| Formula | Symmetry | Case | Functional | Mean atomic volume [Å^3/atom] | experiment |
|---|---|---|---|---|---|
| SrLaTiO₄ | C2/m, No. 12 | - | r²SCAN | 14 | - |
| NbVN | P4/nmm | no spin | r²SCAN | 12 | - |
| NBrCl₄ | R3m, No. 160 | - | r2SCAN+D4 | 26 | - |
| RbF₃ | R3̄m, No. 166 | - | r²SCAN | 16 | - |
| ThNi | Pnma, No. 62 | - | r²SCAN | 21 | - |
| TiCr2H6 | Immm | - | r²SCAN | 7 | - |
| Be₂CdAs₂ | P3̄m1, No. 164 | - | r²SCAN | 17 | - |
| Hf₃W₅Si₂H₁₀ | P4mm, No. 99 | - | r²SCAN | 10 | - |
| Ag₂Co₂SnS₅ | C2, No. 5 | - | r²SCAN | 21 | - |
| NaCo₂B₂ | I4/mmm, No. 139 | - | r²SCAN | 13 | - |
| CaLa₃Co₃C₃ | Amm2, No. 38 | - | r²SCAN | 21 | - |
| NaBiSnS4 | Pnma | - | r²SCAN | 24 | - |
| proustite Ag₃AsS₃ | - | - | r2SCAN+rVV10 | 21 | volume = 20.98 Å³/atom (diffraction) |
| WTeO₆ | R3̄, No. 148 | - | r2SCAN+D4 | 12 | - |
| AgPN₂ | I4̄m2, No. 119 | - | r2SCAN+rVV10 | 12 | - |
| MnGe(BO₃)₂ | R3̄, No. 148 | - | r2SCAN+U | 9 | - |
| RhTe | P3̄m1, No. 164 | - | r2SCAN+D4 | 25 | RhTe (P63/mmc): volume = 19.51 Å³/atom (diffraction) |
| Cu₂GaAlSe₄ | I4̄, No. 82 | - | r2SCANh | 22 | - |
| hexagonal GeO₂ | - | - | r2SCAN+rVV10 | 13 | volume = 13.54 Å³/atom (298 K, diffraction) |
| Cu(OH)F | Pna21 | - | r²SCAN | 9 | Cu(OH)F (P21/c): volume = 9.87 Å³/atom (diffraction) |
| Sc₅Mg₃Ni₂Cd₂ | F4̄3m, No. 216 | - | r²SCAN | 20 | - |
| Li₂CuF₄ | C2/m, No. 12 | - | r²SCAN | 10 | - |
| VMnFe4Si2 | I41/amd | - | GGA-PBE | 11 | - |
| NaMnFeF₇ | C2/c, No. 15 | - | r2SCAN+U | 14 | - |
| Li2ZnTiO4 | Pmn21 | - | r²SCAN | 11 | - |
| CeNi₂Cu₂Al | Cmmm, No. 65 | - | r²SCAN | 15 | - |
| cotunnite-type BaBr₂ | - | - | r2SCAN+rVV10 | 34 | volume = 33.90 Å³/atom (diffraction) |
| LiCoGe | P6₃/mmc, No. 194 | - | r²SCAN | 12 | - |
| Ti₆Nb₂N | P3̄m1, No. 164 | - | r²SCAN | 16 | - |
| Hf5Nb2Te4 | I4mm | - | r2SCAN+rVV10 | 24 | - |
| LiFe3O2F6 | P-421m | - | r2SCAN+U | 11 | - |
| PbZrF₈ | Pc, No. 7 | - | r²SCAN | 12 | - |